An iridium-for-tantalum substitution (IrTa) in Ta<sub>2</sub>SrBa<sub>3</sub>O<sub>9</sub> (space group P-3m1, trigonal) (on 1 of 4 sublattice sites) was studied in LDA, where its calculated largest energy gap near the Fermi level equals 1.909 eV and its calculated energy of the lowest unoccupied state relative to the highest occupied state equals 0.000 eV.

A neutral Pd vacancy (site 3 of 4) in Sr3YPd8 (space group Cm) (36-atom cell) was studied in EV93, where its D(E) averaged from about 0.4 eV below to about 0.4 eV above E<sub>F</sub> equals 0.484 states/eV per atom.

BeMgSi<sub>2</sub>As<sub>2</sub>P<sub>2</sub> (space group C2, monoclinic) was studied in PET-OMAD-S (machine-learned potential), where its heat of formation equals -0.3 eV/atom.

Within HSE06+D3(BJ), tetradymite-type Sb<sub>2</sub>SeTe<sub>2</sub> is found to have a calculated largest energy gap near the Fermi level of 0.429 eV and a calculated energy of the lowest unoccupied state relative to the highest occupied state of 0.429 eV. Experiment gives Sb2SeTe2 (R-3m) a band gap of 0.34 eV (296 K, optical transmission).

Within HISS, the (100) surface of SrAg2SbAs (space group P4/nmm) (9.2 Å film) is found to have a work function φ of 4.5 eV.

FeMnYSi<sub>2</sub> (space group I-4m2, tetragonal) was studied in PET-OMat-S (machine-learned potential), where its lowest Γ-point phonon frequency excluding acoustic modes (imaginary reported as negative) equals 166.5 cm-1.

ZnCaGe (space group P-62m, hexagonal) was studied in HSE06, where its calculated band gap equals 0.0 eV.

GaCuZr(110) surface (space group F-43m, cubic) (12.5 Å thin film) was studied in PBEsol, where its work function φ equals 4.0 eV.

MoTi<sub>2</sub>Ba<sub>3</sub>O<sub>9</sub> (space group P-3m1, trigonal) was studied in r²SCAN, where its a-axis lattice constant equals 5.670 Å and its cell length c equals 6.950 Å.

NbW2Mo (space group Immm) was studied in MACE-MPA-0 (machine-learned potential), where its incompressibility equals 315 GPa.

CuBiTe3 (space group Cmc21) was studied in HSE06, where its a-axis lattice constant equals 4.464 Å, its length of lattice vector b equals 19.69 Å, its cell length c equals 7.384 Å, its mass density equals 6.707 g/cm3, its mean nearest-neighbour distance equals 2.718 Å and its average distance from Cu to its 4 nearest neighbors equals 2.609 Å.

Zn<sub>2</sub>AuPd<sub>8</sub> (space group C2/m, monoclinic) was studied in PBEsol (remark: without LO-TO splitting), where its highest-frequency Γ mode without LO–TO splitting equals 220 cm-1.